Formula; Symmetry; Theory; V/N [A^3/atom]; experimental value
CaPuGe2O7; C2; r2SCAN+U; 14.5; -
Ta2Cr3Ge; P63/mmc; DFT (r2SCAN); 13.9; -
Zn5Ga2Al2; Imma; DFT (r2SCAN); 16.2; -
LaPa3N6; P21/m; DFT (r2SCAN); 15.2; -
Ca3MgNi; C2/m; DFT (r2SCAN); 30.9; -
Rb3La2InS6; C2/m; r2SCAN+rVV10; 28.7; -
Cs2RbBi2; C2/c; r2SCAN+rVV10; 49.1; -
IrPd5Zn6; Cmmm; DFT (r2SCAN); 13.8; -
YCuTe2; P2/m; r2SCAN+rVV10; 27.5; -
C7H9N; C2/c; r2SCAN+rVV10; 8.6; volume 9.41 Å³/atom (150 K, diffraction)
Sr2PtZrO6; Fm-3m; DFT (r2SCAN); 13.2; -
CsNpPuCl6; P-31c; r2SCAN+U; 39.3; -
BaSr2Al2Sb4; C2/m; r2SCAN+rVV10; 32.7; -
NiPtCu3; Pnma; DFT (r2SCAN); 12.1; -
CaFeC; P4/nmm; r2SCAN+rVV10; 16.0; -
LaYMgAg; F-43m; DFT (r2SCAN); 27.7; -